Simulation summary

PET-OMATPES (a learned potential that was trained on r²SCAN), at its own relaxed structure and not DFT's gives OsSe2 [Pa-3] a V/N of 17.8 Å3/atom. Experiment gives it a volume of 17.52 Å³/atom (diffraction).
HSE06+D3 gives LuCoC2 [Amm2, orthorhombic] a site-resolved spin magnetic moment of Co of 0.00 Bohr magnetons.
HSE06 gives shandite Co3Sn2S2 a cell parameter a of 5.456 angstrom and a length of lattice vector c of 13.325 angstrom. Experiment gives Co3Sn2S2 (R-3m) a = 5.367 Å (rhombohedral).
rev-vdW-DF2 gives zinc-blende BN an elastic stiffness coefficient c33 of 782 GPa, an elastic stiffness coefficient c44 of 447 GPa and an elastic stiffness coefficient c66 of 447 GPa. Experiment gives it a C44 of 480 GPa (cubic).
vdW-DF-cx predicts that CeN [Fm-3m] has a cell parameter a of 5.004 angstrom. As measured, it has a = 5.02 Å (NaCl type).
revTPSS gives OsGe2 [C2/m, monoclinic] a cell parameter a of 9.009 angstrom, a b-axis lattice constant of 3.069 angstrom, a length of lattice vector c of 7.659 angstrom and a β of 119.13 °.
PBE predicts that CdSc2S4 thiospinel has a computed energy gap of 0.95 eV. Measurements on it find a band gap of 2.3 eV (spinel).
PBE+U gives GdVO4 [I41/amd, tetragonal] a computed direct band gap of 3.02 eV.